Calculated properties

Crystal & Symmetry & Functional & Enthalpy of formation [eV atom⁻¹] & experiment \\
\hline
inverse spinel Fe$_{2}$TiO$_{4}$ & Imma & rev-vdW-DF2 & -2.0 & Fe2TiO4 (ulvospinel, Fd-3m): formation enthalpy = -1488.5 kJ/mol, or -2.2039 eV/atom (298 K) \\
chalcopyrite AgAlTe$_{2}$ & - & r2SCAN & -0.4 & - \\
triclinic RuP$_{4}$ & - & PBE+D3 & -0.5 & - \\
Tl$_{2}$Te$_{3}$ & Cc & AM05 & -0.1 & Tl2Te3 (C2/c): formation enthalpy = -90.2 kJ/mol, or -0.187 eV per atom (at 298 K, by electromotive force measurements) \\
Cs2TlAgBr6 & #225 & SCAN & -1.2 & - \\
TmAu3 & Pmmn & BEEF-vdW, with its ensemble's spread & -0.7 & - \\
SrMgSnSe$_{4}$ & Fdd2 & rVV10 & -1.1 & - \\
α-VIr & Cmmm & PBEsol & -0.5 & - \\
CsAg$_{5}$Te$_{3}$ & P4$_{2}$/mnm & r2SCAN & -0.4 & - \\
layered LiCoO2 & R-3m & vdW-DF2 & -1.8 & formation enthalpy = -679.6 kJ/mol, or -1.761 eV/atom (powder, 300 K) \\
Ti$_{5}$Ge$_{3}$ & P6$_{3}$/mcm & PBEsol & -0.8 & formation enthalpy = -558.4 kJ/mol (powder, 298 K, Knudsen effusion mass spectrometry) \\
elpasolite Cs2AgInCl6 & - & r2SCANh & -1.7 & - \\
Th3P4-type La$_{3}$Te$_{4}$ & - & PBEsol & -1.6 & - \\
alpha-Cs3Sb2Cl9 & P321 & rev-vdW-DF2 & -1.6 & - \\
NaCaB$_{5}$O$_{6}$(OH)$_{6}$·5H$_{2}$O & P$\bar{1}$ & revPBE+D3 & -1.6 & - \\
HoPO$_{4}$ & I4$_{1}$/amd & rVV10 & -3.2 & formation enthalpy = -1972 kJ/mol (powder, 298.15 K, oxide-melt solution calorimetry) \\